Compound & Space group & Case & Theory & Remark & Result & observed \\
\hline
Rh$_7$Co$_2$ & P$\bar{3}$1m & - & GGA-PBEsol & not the ground state & lowest ω$_{opt}$(Γ) (< 0 if imaginary) 107.1 cm⁻¹ & - \\
Zr2Nb2C3 & R-3m & neutral Nb-on-Zr antisite, 28-atom cell, from the pure elements & HSE06 & doubtful: it includes the strain energy of another functional's geometry & formation energy E$_f$ 0.39 eV & - \\
B2 VRu & - & Sb$_{\mathrm{V}}$ center, 1 out of 16 & MACE-MPA-0 (machine-learned potential) & - & substitution energy 0.58 eV & - \\
In$_2$Al$_3$O$_8$ & C2/m & - & r²SCAN & - & D$_{calc}$ 5.322 g/cm3; mean NN distance 1.915 angstrom; length of lattice vector a 10.40 angstrom; lattice parameter b 5.767 angstrom; c 4.882 angstrom; angle between the a and c axes of the conventional cell 110.8 degrees & - \\
Ta$_3$MoSi$_2$(110) surface & Fmm2 & thickness t = 4.3 Å & r²SCAN+SOC & - & density of states within about 0.2 eV of the Fermi energy 0.639 states/eV per atom & - \\
La$_2$AuAl$_6$Ge$_4$ & R$\bar{3}$m & - & GGA-PBEsol & - & stiffness matrix element C33 139.2 GPa; stiffness matrix element C44 45.91 GPa; Hill-averaged Poisson ratio 0.270; longitudinal acoustic velocity (polycrystalline average) 5.028 km s⁻¹; aggregate shear-wave velocity V$_S$ 2.825 km s⁻¹; elastic-constant Debye temperature T$_D$ 338.9 K & - \\
CrCoGe & Cmcm & - & PET-OMat-S (machine-learned potential) & - & V/N 12.2 Å^3/atom & CrCoGe (P63/mmc): volume 12.43 Å³/atom (300 K, diffraction) \\
K2MnH6 & Fm-3m & (110) slab, 5.7 Å film & r²SCAN+rVV10 & - & largest local magnetic moment (spin contribution) 2.556 μ_B & - \\
Ca$_3$MgPd$_8$ & P1 & Vac$_{\mathrm{Ca}}$[0] center (next to 4 Ca and 12 Pd), 36 atoms/cell & MS0 & - & density of states within about 0.4 eV of the Fermi energy 0.532 states/eV per atom & - \\
IrPt$_8$(110) surface & I4/mmm & thickness t = 11.7 Å & vdW-DF2 & doubtful: it includes the strain energy of another functional's geometry & surface energy 1.31 J m-2 & - \\
Y$_3$NbO$_7$ & C222$_1$ & - & r²SCAN & - & D$_{calc}$ 5.351 g/cm3; mean NN distance 2.093 angstrom; length of lattice vector a 7.513 angstrom; lattice parameter b 10.49 angstrom; c 7.429 angstrom; mean separation ⟨d⟩ between niobium and its 6 closest neighbors 1.981 angstrom & - \\
RuRhZnSn & F$\bar{4}$3m & Sn$_{\mathrm{Rh}}$[0] center, 32 atoms/cell & r²SCAN & - & average outward displacement of the defect's nearest neighbors 0.138 angstrom; largest atomic shift in the host crystal 0.151 angstrom & - \\
SnPS$_3$ & R$\bar{3}$ & two-dimensional crystal, 2L & r²SCAN & - & VBM depth below vacuum 5.88 eV & - \\
CaYRhPd & F$\bar{4}$3m & Pd$_{\mathrm{Ca}}$[0] center, 32 atoms/cell & r²SCAN+D3(BJ) & - & density of states within about 0.4 eV of the Fermi energy 0.438 states/eV per atom & - \\
Fe$_2$Ga$_8$AlIn & I4/m & - & GGA-PBEsol & - & calculated E$_{gap}$ 0.00 eV & - \\
Li4CuNBr2 & Immm & (100) surface, 3.6 Å film & WC & - & conduction band minimum below the vacuum level 2.37 eV & - \\
Sc3N2 & P-3m1 & P substituting for N, 1 in 14 & LDA & - & density of states within about 0.4 eV of the Fermi energy 0.404 states/eV per atom & - \\
Cu$_3$NiTeSe$_3$ & R3m & - & GGA-PBEsol & - & density of states within about 0.4 eV of the Fermi energy 0.740 states/eV per atom; Voigt–Reuss–Hill shear modulus 14.27 GPa; Young's modulus (Voigt–Reuss–Hill average) 37.09 GPa; largest normal-mode wavenumber at the simulation cell's Brillouin-zone center 235.6 cm⁻¹; excess enthalpy over a mechanical mixture of P$\bar{4}$3m Cu$_3$NiTe$_4$ and P$\bar{4}$3m Cu$_3$NiSe$_4$ -8.486 meV atom⁻¹; Hill-averaged Poisson ratio 0.300 & - \\
LiNbO3-type lithium tantalate & - & Pb$_{\mathrm{Ta}}$ center, 1 out of 8 & r²SCAN & - & length of lattice vector a 5.156 angstrom; c 13.93 angstrom; average of the 6 shortest interatomic distances from the doping site 2.135 angstrom; volume change per atom 1.695 % & - \\
CdI2-type zirconium ditelluride & - & Cu$_{\mathrm{Zr}}$ center, 1 out of 9 & optB86b-vdW & - & density of states within about 0.4 eV of the Fermi energy 0.400 states/eV per atom & - \\
Co2AgCu2Al5 & Cm & (010) surface, 4.0 Å film & GGA-PBEsol & - & vacuum work function 4.47 eV & - \\
Ir4RhAl5 & P4/mmm & (110) surface, 4.2 Å film & rMS-RPBEl & doubtful: it includes the strain energy of another functional's geometry & surface energy 2.37 J m-2 & - \\
Ba$_2$SrSeO$_6$ & Fm$\bar{3}$m & P$_{\mathrm{O}}$ center, 1 out of 24 & GGA-PBEsol & - & calculated max. energy gap near E$_F$ 1.391 eV; calculated HOMO-LUMO gap 0.000 eV & - \\
Sr$_2$GaSbP(010) surface & P2$_1$/m & thickness t = 8.8 Å & r²SCAN+SOC & - & calculated smallest valence-to-conduction band gap at the same k-point 0.941 eV & - \\
double perovskite MgLa$_2$GeO$_6$ & - & Ta$_{\mathrm{La}}$ center, 1 out of 6 & r²SCAN & doubtful & substitution energy 4.74 eV & - \\
Ti$_2$PdSi$_2$ & C2/m & Sn$_{\mathrm{Si}}$ center (next to 3 Pd, 1 Si and 5 Ti), 1 out of 12 & HSE06 & - & density of states within about 0.4 eV of the Fermi energy 0.404 states/eV per atom & - \\
manganese monogermanide(10$\bar{1}$0) surface & P6/mmm & thickness t = 11.6 Å & HSE06 & doubtful: it includes the strain energy of another functional's geometry & surface energy 0.75 J m-2 & - \\
NbAu$_2$(11$\bar{2}$0) surface & P6/mmm & thickness t = 11.6 Å & r²SCAN+SOC & - & surface energy 1.97 J m-2 & - \\
Ru$_3$RhAl$_4$(100) surface & I4/mmm & thickness t = 6.3 Å & r²SCAN & - & surface energy 2.43 J m-2 & - \\
Ti$_2$MoAl & - & (110) slab, film thickness ~14 Å & GGA-PBEsol & - & length of lattice vector a 4.556 angstrom; lattice parameter b 6.041 angstrom; mean NN distance 2.669 angstrom; height difference Δz between the highest and lowest atoms 11.53 angstrom & - \\
ordered In$_{0.625}$Al$_{0.375}$P & Cm & - & DD-r²SCANH & - & calculated max. energy gap near E$_F$ 2.216 eV; calculated HOMO-LUMO gap 2.216 eV & - \\
cadmium oxide & Fm$\bar{3}$m & - & WC & - & density of states within about 0.4 eV of the Fermi energy 0.309 states/eV per atom & - \\